Benchmark for NaBaAlS3 (Pnma)

### Volume
| source | value | notes |
|---|---|---|
| lab | 24.80 Å³/atom | 296 K, diffraction |
| r2SCAN meta-GGA | 25.08 Å³/atom | calculated |